Computed values

| Crystal | Symmetry | System | Functional | Remark | Result | experiment |
|---|---|---|---|---|---|---|
| trigonal Li2PbSe2 | P-3m1 | - | TASK | - | harmonic mean of the directional hole effective masses 0.550 m_e | - |
| hexagonal ThTl2F6 | P-62m | - | DFT (PBEsol) | - | volume 17.2 Å3/atom | - |
| Sn7C | Pmm2 | +0.75% uniaxial strain along [001] | DFT (PBEsol) | - | lowest Γ-point phonon frequency excluding acoustic modes (imaginary reported as negative) 31.63 cm-1 | - |
| cubic BaSrIn | F-43m | - | r2SCAN meta-GGA | - | average DOS within approximately ±0.2 eV of the Fermi level 1.336 states/eV per atom; mean Fermi velocity ⟨vF⟩ 2.149 10⁵ m/s; Drude ħω_p (rms average over x, y and z) 2.164 eV; mean ρ0 × λ over crystal directions 28.32 10⁻¹⁶ Ω m² | - |
| monoclinic Mg2PbSnS4 | P2/m | - | DFT (PBEsol) | - | formation enthalpy -0.94 eV per atom | - |
| CsReCl6 | R-3 | - | MS-B86bl | - | total magnetic moment per atom 0.25 μB/atom | - |
| orthorhombic MoPt3 | Pmmn | - | PET-OMat-S (machine-learned potential) | - | volume 15.4 Å3/atom | - |
| trigonal ScAlPAs | P3m1 | - | DFT (PBEsol) | - | static dielectric constant ε0 13.2 | - |
| ZnHgTe2 | P3m1 | -3% biaxial strain in the (11-20) plane | r2SCAN meta-GGA | - | energy difference ΔE with respect to the unstrained lattice 13.03 meV per atom; mean biaxial stress (tension positive) -2.058 GPa | - |
| hexagonal GdCuO2 | P63/mmc | - | HSE06 hybrid DFT | without LO-TO splitting | highest optical phonon frequency at Γ 722 cm-1 | - |
| RbBaSb | P63/mmc | - | PET-OMat-S (machine-learned potential) | - | elastic stiffness coefficient c44 9.77 GPa; νH 0.384; vL (polycrystal) 2.457 km/s; aggregate shear-wave velocity VS 1.065 km/s; elastic-constant Debye temperature TD 102.4 K | - |
| ilmenite-type NaNbO3 | - | - | vdW-DF2 | - | volume 13.5 Å3/atom | volume = 12.83 Å³/atom (diffraction) |
| monoclinic Mg2Cd2Hg2TeS5 | C2 | - | DFT (PBEsol) | - | formation enthalpy -0.68 eV per atom | - |
| tetragonal HfTiTa2Ge2 | P4mm | - | mBEEF | - | volume 17.1 Å3/atom | - |
| rhombohedral In4SiGe3O14 | R-3m | - | MACE-MPA-0 (machine-learned potential) | - | incompressibility 195 GPa | - |
| NaBa4CuC2O10 | I-42m | at 3 GPa | r2SCAN+D3(BJ)+SOC | - | calculated Eg^dir 2.107 eV | - |
| Ga3P2Sb | Cm | - | r2SCAN meta-GGA | without LO-TO splitting | highest optical phonon frequency at Γ 367 cm-1 | Ga3P2Sb (alloy, F-43m): highest zone-centre phonon = 335 cm⁻¹ (film, Raman scattering) |
| TiAl3-type Pd3In | I4/mmm | at 7.5 GPa | AM05 | - | average DOS within approximately ±0.2 eV of the Fermi level 0.421 states/eV per atom; mean Fermi velocity ⟨vF⟩ 6.215 10⁵ m/s | - |
| monoclinic SnI2 | C2/m | - | RS-DDH+SOC | - | calculated Eg^dir 2.298 eV | SnI2 (layered 2H-PbI2 type (1T) monolayer, P-3m1): band gap = 2.9 eV (monolayer, film, scanning tunnelling spectroscopy) |
| rhombohedral BaCaS2 | R-3m | +1.6% biaxial strain in the (0001) plane | HSE06 hybrid DFT | - | lowest Γ-point phonon frequency excluding acoustic modes (imaginary reported as negative) 103.3 cm-1 | - |
| rhombohedral SrCaBiSbO6 | R3 | - | r2SCAN meta-GGA | - | static dielectric constant ε0 27.6 | - |
| hexagonal Hf4AlSnC2 | P-6m2 | - | DFT (PBEsol) | - | volume 16.6 Å3/atom | - |
| tetragonal In8As7Sb | P-4m2 | - | PET-OMat-S+D3(BJ) (machine-learned potential) | - | elastic stiffness coefficient c44 32.89 GPa; νH 0.296; hardness (Vickers, empirical estimate) 3.668 GPa; vL (polycrystal) 3.892 km/s; aggregate shear-wave velocity VS 2.096 km/s; elastic-constant Debye temperature TD 225.8 K | - |
| tetragonal Mg2AgAlSe4 | I-42m | - | HISS | - | incompressibility 54 GPa | - |
| rhombohedral Au5Pb | R32 | - | r2SCAN meta-GGA | - | volume 19.2 Å3/atom | - |
| monoclinic ScBiO3 | Cc | +3% biaxial strain in the (100) plane | DFT (PBEsol) | - | calculated VBM–CBM gap 2.78 eV | - |
| monoclinic Cd3In2GaP3Se3 | Cm | - | HISS+SOC | without LO-TO splitting | highest optical phonon frequency at Γ 363 cm-1 | - |
| HfNbC2 | R3m | on the lattice of TiNbC2 | MS2 | - | average DOS within approximately ±0.2 eV of the Fermi level 0.454 states/eV per atom; mean Fermi velocity ⟨vF⟩ 3.286 10⁵ m/s | - |
| seifertite (SiO2) | Pbcn | - | r2SCAN meta-GGA | - | mean high-frequency relative permittivity 3.316; orientationally averaged refractive index in the long-wavelength limit 1.821 | SiO2 (amorphous): electronic permittivity = 2.25; SiO2 (quartz, P3121): refractive index = 1.553 (at 589.3 nm, 293 K) |
| tetragonal RbK4CuO2Te | P4/mmm | - | MACE-MPA-0 (machine-learned potential) | - | formation enthalpy -1.14 eV per atom | - |
| trigonal Hf2SnS2Se4 | P3m1 | -1% uniaxial strain along [11-20] | GLLB-SC | - | calculated Eg^dir 1.843 eV | - |
| monoclinic KNa2H3F6 | C2/m | - | r2SCAN meta-GGA | - | D_calc 2.133 g/cm3; mean distance to the closest neighbouring atom 1.454 angstrom; lattice parameter a 6.267 angstrom; lattice parameter b 10.86 angstrom; c-axis lattice parameter 5.095 angstrom; conventional-cell β 114.8 ° | - |